[r2SCAN] PtNi3 [C2/m, no. 12], (010) surface, 5.2 Å film: magnetic moment per atom = 0.7 μB per atom
[HISS] Zr3RuFe2 [P4/mmm, no. 123], (101) surface, 9.0 Å film: magnetic moment per atom = 0.5 μB per atom
[HSE06] CaFeNiSi2 [I-4m2, no. 119], (100) surface, 11.6 Å film: magnetic moment per atom = 0.5 μB per atom
[PBEsol] MnCo5Ni4 [Pmmm, no. 47] (remark: doubtful): magnetic moment per atom = 0.8 μB per atom
[N12] Co2Pt [I41/amd, no. 141], (001) surface, 21.9 Å film: magnetic moment per atom = 1.3 μB per atom
[r2SCAN] NdCuAl3 [I4mm, no. 107]: magnetic moment per atom = 0.6 μB per atom
[r2SCAN] Sr2ZnReO6 [I4/m]: magnetic moment per atom = 0.1 μB per atom
[r2SCAN] AuCu3-type USn3, (111) surface, 10.5 Å film (remark: not the ground state; doubtful): magnetic moment per atom = 0.6 μB per atom
[r2SCAN] Fe4Pt2Pd3 [C2/m, no. 12], (100) surface, 4.0 Å film: magnetic moment per atom = 1.7 μB per atom
[SCAN] V3Se2S2 [Cm, no. 8] (remark: doubtful: the cells may be in different spin or electronic states, so their differences needn't come from the stated change): magnetic moment per atom = 0.3 μB per atom
[HSE06] MnCu4In [P63mc, no. 186], (10-10) surface, 12.7 Å film: magnetic moment per atom = 0.7 μB per atom
[MS-B86bl] YIr2O6 [P-31m, no. 162] (remark: not the ground state): magnetic moment per atom = 0.3 μB per atom
[HSEsol] Fe4Rh5Zn [P4/mmm, no. 123]: magnetic moment per atom = 1.9 μB per atom
[HSE06] BaFe2Si2 [I4/mmm], (101) surface, 7.6 Å film: magnetic moment per atom = 1.1 μB per atom
[PBEsol+SOC] PrTiGe [P4/nmm]: magnetic moment per atom = 0.7 μB per atom
[MVS] HfVS2Se2 [C2/m, no. 12]: magnetic moment per atom = 0.2 μB per atom
[optB88-vdW] Pd2Ni [I4/mmm], (100) surface, 6.8 Å film: magnetic moment per atom = 0.5 μB per atom
[PBEsol+SOC] V7Fe6 [R-3m, no. 166]: magnetic moment per atom = 0.3 μB per atom
[N12] HfMoO4 [I41/amd], (110) surface, 3.5 Å film: magnetic moment per atom = 0.3 μB per atom
[r2SCAN+D3(BJ)] MnCoO4 [C2/m, no. 12], sheet, 2 layers: magnetic moment per atom = 0.7 μB per atom
[r2SCAN] ZnRhF6 [R-3, no. 148], (10-10) surface, 7.2 Å film: magnetic moment per atom = 0.1 μB per atom
[PBEsol] Co2NiAl4 [R3m, no. 160], (11-20) surface, 4.1 Å film: magnetic moment per atom = 0.2 μB per atom
[HSE06] MnNi2Al3, (110) film, about 8 Å thick, with Zn for the outermost Al: magnetic moment per atom = 0.6 μB per atom
[LDA] IrCo3Ni [R3m, no. 160], (11-20) surface, 3.8 Å film: magnetic moment per atom = 1.2 μB per atom
[PBEsol] HfTi2VO8 [Immm, no. 71], (001) surface, 9.9 Å film: magnetic moment per atom = 0.1 μB per atom
[PBEsol] CrAsSe [P213, no. 198], (001) surface, 9.0 Å film: magnetic moment per atom = 1.0 μB per atom
[PBEsol] EuH2 [Pnma], (010) surface, 7.3 Å film: magnetic moment per atom = 2.3 μB per atom
[PBEsol] MnAl [Pmma], (100) surface, 14.9 Å film: magnetic moment per atom = 1.2 μB per atom
[r2SCAN] SmScGe [I4/mmm, no. 139]: magnetic moment per atom = 2.0 μB per atom; vs observed: saturation moment per atom 0.06667 μB (approximate)
[PBEsol+SOC] BaReF6 [R-3m, no. 166]: magnetic moment per atom = 0.4 μB per atom
[r2SCAN+rVV10] Ti3Cu2In3 [P-62m, no. 189]: magnetic moment per atom = 0.1 μB per atom
[HSE06] CoPt8 [I4/mmm, no. 139], (100) surface, 8.2 Å film: magnetic moment per atom = 0.7 μB per atom